Computed values

formula	symmetry	functional	result	observed
Ti3CN	R3m, No. 160	DFT-PBEsol	volumetric mass density 4.973 g/cm³; mean nearest-neighbour (NN) spacing 2.075 angstrom; unit-cell edge length a 3.020 angstrom; c 21.51 angstrom; d_avg (Ti site to first-shell neighbours) 2.103 angstrom	-
zinc-blende cadmium(II) telluride	-	revPBE+D3(BJ)	average volume per atom 34.6 Å3/atom	volume = 34.01 Å³/atom (diffraction)
InGaN2	P-4m2, No. 115	DFT (LDA)	enthalpy of formation -0.45 eV atom⁻¹	-
K2S	Fm-3m	DFT (LDA)	compression modulus 24 GPa	-